{"formula": "Cd₂Zn₃Se₃TeS", "sg": "No. 8", "xc": "HSE06", "E_f [eV per atom]": -0.77}
{"formula": "Cu2Ga2Se2TeS", "sg": "C2", "xc": "PBE0+SOC", "cell volume per atom [Å³ per atom]": 22.5}
{"formula": "GaAlN₂", "sg": "No. 123", "case": "+3% uniaxial deformation along [100]", "xc": "SCAN0", "theoretical Eg^dir [eV]": 4.096}
{"formula": "ZnCd₄S₂Te₃", "sg": "No. 160", "xc": "r2SCAN", "E_f [eV per atom]": -0.64}
{"formula": "Na6AsPS8", "sg": "Pm", "xc": "r2SCAN", "remark": "doubtful", "hole conductivity effective mass (directional harmonic mean) [m₀]": 4.894}
{"formula": "MnWO₄", "sg": "No. 2", "xc": "HISS", "remark": "not the ground state", "maximum local spin moment [μB]": 4.428, "experiment": "MnWO4 (P2/c): ordered moment = 4.42 μB (for Mn)"}
{"formula": "SiGe", "sg": "No. 146", "xc": "GFN1-xTB (tight binding)", "cell volume per atom [Å³ per atom]": 21.3}
{"formula": "RhPt", "sg": "No. 166", "xc": "PBEsol", "remark": "doubtful", "relative energy vs. the P4/mmm polymorph [meV per atom]": 9.83}
{"formula": "Al₃BN₄", "sg": "No. 215", "case": "pressure: 6 GPa", "xc": "HSE06", "theoretical bandgap [eV]": 4.67}
{"formula": "HfSnO4", "sg": "I-4m2", "case": "-0.8% biaxial strain in the (110) plane", "xc": "HSE06", "theoretical bandgap [eV]": 4.94}
{"formula": "TaNb3Ru4", "sg": "Imm2", "xc": "r2SCAN", "E_f [eV per atom]": -0.29}
{"formula": "GaVO₄", "sg": "No. 12", "xc": "HSE06", "mass per unit volume [g/cm³]": 4.500, "average nearest-neighbor distance [Å]": 1.757, "a [Å]": 11.97, "b-axis length [Å]": 3.598, "lattice constant c [Å]": 6.631, "β (conventional cell) [degrees]": 107.3}
{"formula": "NaO3", "sg": "Imm2", "xc": "HSE06", "cell volume per atom [Å³ per atom]": 12.8, "experiment": "volume = 13.33 Å³/atom (diffraction)"}
{"formula": "Ca₅Cu", "sg": "No. 123", "xc": "PBEsol", "mean density of states in a window of roughly ±0.4 eV centred on EF [states/eV per atom]": 1.058, "highest Γ-point phonon frequency of the simulation cell [1/cm]": 189.0}
{"formula": "In₂Ga₂AlSb₅", "sg": "No. 44", "xc": "PET-OMAD-S (machine-learned potential)", "G_Hill [GPa]": 22.71, "Young's modulus E in the Hill approximation [GPa]": 58.33, "Poisson's ratio (Voigt–Reuss–Hill average)": 0.284, "empirically estimated Vickers hardness [GPa]": 3.429, "vL (polycrystal) [km/s]": 3.739, "shear sound speed (polycrystalline) [km/s]": 2.052}
{"formula": "Y2Sc6N", "sg": "Fm-3m", "xc": "PBEsol", "E_f [eV per atom]": -0.34}
{"formula": "fluorite-type CoSi2", "sg": "Fm-3m", "case": "+2% biaxial strain in the (110) plane", "xc": "SCAN+rVV10", "mean density of states in a window of roughly ±0.2 eV centred on EF [states/eV per atom]": 0.334, "average Fermi velocity [10⁵ m/s]": 7.578, "energy difference ΔE with respect to the unstrained lattice [meV per atom]": 8.640, "mean biaxial stress (tension positive) [GPa]": 5.001}
{"formula": "LaIn₂Al", "sg": "No. 123", "xc": "HSE06", "lowest Γ-point phonon frequency excluding acoustic modes (imaginary reported as negative) [1/cm]": 75.89}
{"formula": "In3AlAs2P2", "sg": "Fmm2", "xc": "MGGAC", "theoretical bandgap [eV]": 1.87}
{"formula": "L21 ZrPd₂Al", "case": "+3% (001) biaxial strain, out-of-plane dimension fixed", "xc": "r2SCAN", "lowest Γ-point phonon frequency excluding acoustic modes (imaginary reported as negative) [1/cm]": 37.44}
{"formula": "ZnZrO₃", "sg": "No. 161", "xc": "rigid-ion Morse (force field)", "G_Hill [GPa]": 98.86, "Young's modulus E in the Hill approximation [GPa]": 250.7, "elastic stiffness coefficient c11 [GPa]": 308.8, "elastic stiffness coefficient c12 [GPa]": 114.3, "elastic stiffness coefficient c13 [GPa]": 123.2, "elastic stiffness coefficient c33 [GPa]": 283.6}
{"formula": "delafossite AgGaO₂", "sg": "No. 166", "case": "-1% uniaxial deformation along [11-20]", "xc": "GLLB-SC", "theoretical Eg^dir [eV]": 2.806, "experiment": "unstrained AgGaO2 (Pna21): band gap = 2.2 eV (powder)"}
{"formula": "TlBiSTe", "sg": "No. 160", "xc": "vdW-DF3-opt2", "theoretical bandgap [eV]": 0.57}
{"formula": "Nb₃C₂", "sg": "No. 127", "case": "same cell size and shape as Nb₃B₂", "xc": "SOGGA", "mean density of states in a window of roughly ±0.2 eV centred on EF [states/eV per atom]": 0.475}